Computed values

HfF2I2 [Cmmm], +0.8% uniaxial strain along [100]; HSE06@PBE; calculated minimum direct band gap 2.963 eV
CsCuBr3 (cesium copper tribromide) [P63/mmc, no. 194]; PET-OMat-S (machine-learned potential); V/N 32.0 Å³ per atom [measured: CsCuBr3 (C2221): volume 30.98 Å³/atom (diffraction)]
MgSn3Cd2O6 [P4mm], at 1.5 GPa; HSE06@PBE; calculated minimum direct band gap 1.508 eV
AsGa4PSb2 [Cm, no. 8], -3% biaxial strain in the (001) plane; GGA-PBE; energy relative to the unstrained structure 16.95 meV atom⁻¹; average in-plane normal stress (+ tensile, − compressive) -3.525 GPa